* CuHgInTe3 in Cm, neutral Te interstitial, 36-atom cell: OFR2 (remark: doubtful: the k-points may have missed a band edge, or a crossing of bands) calculated HOMO-LUMO gap 0.064 eV
* GaB<sub>5</sub>P<sub>6</sub> in P1, no. 1, point defect Hg<sub>B</sub> (site 3 of 5), 1/10 substitution: LDA calculated HOMO-LUMO gap 0.000 eV
* Ca4IrO6 in R-3c, S substituting for O, 1 in 24: PBE0 calculated HOMO-LUMO gap 2.022 eV, total magnetic moment per cell 4 Bohr magnetons, largest local spin magnetic moment μ<sub>spin</sub> 0.592 Bohr magnetons
* W<sub>2</sub>SSe<sub>2</sub>Te in P3m1, no. 156, neutral point defect Se<sub>W</sub> (next to 3 S and 3 Se), supercell of 24 atoms: HSE06+D3(BJ) (remark: doubtful: the k-points may have missed a band edge, or a crossing of bands) calculated HOMO-LUMO gap 0.571 eV
* Cu<sub>3</sub>P<sub>2</sub>O<sub>8</sub> in R3, no. 146: HSE06 (remark: not the ground state) calculated HOMO-LUMO gap 3.373 eV, largest local spin magnetic moment μ<sub>spin</sub> 0.778 Bohr magnetons [experiment: Cu3P2O8 (P-1): ordered moment = 0.68 μB (for Cu)]
* Sn<sub>3</sub>Pb<sub>5</sub>Te<sub>8</sub> in Cmmm, no. 65: N12 calculated HOMO-LUMO gap 0.098 eV
* SnPbSe<sub>2</sub> in P-1, no. 2: TM calculated HOMO-LUMO gap 0.000 eV
* BiIn3Sb2Te9 in P1, neutral Bi-on-In antisite (site 3 of 3), 30-atom cell: r2SCAN+rVV10 calculated HOMO-LUMO gap 0.198 eV
* WMoO4 in P-6m2, neutral O vacancy (next to 3 Mo), under +2% of biaxial strain in the (0001) plane, 24-atom cell: rev-vdW-DF2 calculated HOMO-LUMO gap 0.000 eV
* Bi<sub>2</sub>Ge<sub>3</sub>O<sub>9</sub> in P6<sub>3</sub>/m, no. 176, point defect Br<sub>O</sub> (next to 1 Ge), 1/18 substitution: HISS calculated HOMO-LUMO gap 2.284 eV, total magnetic moment per cell 1 Bohr magnetons, largest local spin magnetic moment μ<sub>spin</sub> 0.160 Bohr magnetons
* indium antimonide (InSb), point defect Hg<sub>In</sub>, 1/16 substitution: r2SCAN calculated HOMO-LUMO gap 0.000 eV
* SnSc<sub>6</sub>MgN<sub>8</sub> in P-42m, no. 111, point defect Si<sub>N</sub> (next to 1 Mg and 3 Sc), 1/16 substitution: DD-PBE0 calculated HOMO-LUMO gap 1.075 eV, total magnetic moment per cell 1 Bohr magnetons, largest local spin magnetic moment μ<sub>spin</sub> 0.302 Bohr magnetons
* ZnCd<sub>3</sub>O<sub>4</sub> in Pmn2<sub>1</sub>, no. 31, point defect Au<sub>Cd</sub> (site 1 of 2), 1/12 substitution: GAM calculated HOMO-LUMO gap 0.029 eV
* Zn<sub>2</sub>MgTe<sub>3</sub> in P2<sub>1</sub>, no. 4, point defect Al<sub>Mg</sub>, 1/4 substitution: HSE06 calculated HOMO-LUMO gap 0.000 eV
* Al4ZrTiO10 in Amm2, neutral O vacancy (next to 2 Al and 2 Ti), 48-atom cell: DSH calculated HOMO-LUMO gap 3.715 eV
* Ga<sub>5</sub>InN<sub>3</sub>As<sub>3</sub> in P3m1, no. 156, point defect C<sub>N</sub> (site 1 of 3), 1/12 substitution: LDA calculated HOMO-LUMO gap 0.000 eV
* AlFe<sub>2</sub>Ta in P4/mmm, no. 123, point defect Pb<sub>Al</sub>, 1/8 substitution: HSE06 calculated HOMO-LUMO gap 0.000 eV
* Cs<sub>2</sub>SbSnH in P-1, no. 2, neutral point defect Cu<sub>i</sub>, supercell of 30 atoms: PBEsol calculated HOMO-LUMO gap 0.165 eV
* cubic antiperovskite Ca<sub>3</sub>GeO in Pm-3m, no. 221, point defect Ta<sub>Ca</sub>, 1/24 substitution: r2SCAN calculated HOMO-LUMO gap 0.000 eV
* Hg<sub>4</sub>CdMg<sub>2</sub>Te<sub>7</sub> in Cm, no. 8, point defect As<sub>Te</sub> (site 5 of 7), 1/21 substitution: MS1 calculated HOMO-LUMO gap 0.000 eV
* ZnSnSb2 in I-42d, Bi substituting for Sb, 1 in 16: vdW-DF3-opt1 calculated HOMO-LUMO gap 0.000 eV
* In<sub>2</sub>S<sub>2</sub>Se, point defect Sb<sub>Se</sub> in a sheet, 25% Sb doping: HSE06 (remark: doubtful: the moment doesn't fit the electron count, so bands are partly filled on this k-mesh) calculated HOMO-LUMO gap 0.000 eV, total magnetic moment per cell 1.5 Bohr magnetons, largest local spin magnetic moment μ<sub>spin</sub> 0.464 Bohr magnetons
* Ba6Ni5O15 in R32, Au substituting for Ni (site 2 of 3), 1 in 5: PBE0 calculated HOMO-LUMO gap 2.399 eV, total magnetic moment per cell 3 Bohr magnetons, largest local spin magnetic moment μ<sub>spin</sub> 1.692 Bohr magnetons
* inverse spinel nickel ferrite in Imma, no. 74, neutral point defect V<sub>O</sub> (next to 2 Fe and 2 Ni), supercell of 28 atoms: HSE12s calculated HOMO-LUMO gap 1.313 eV, total magnetic moment per cell 46 Bohr magnetons, largest local spin magnetic moment μ<sub>spin</sub> 4.314 Bohr magnetons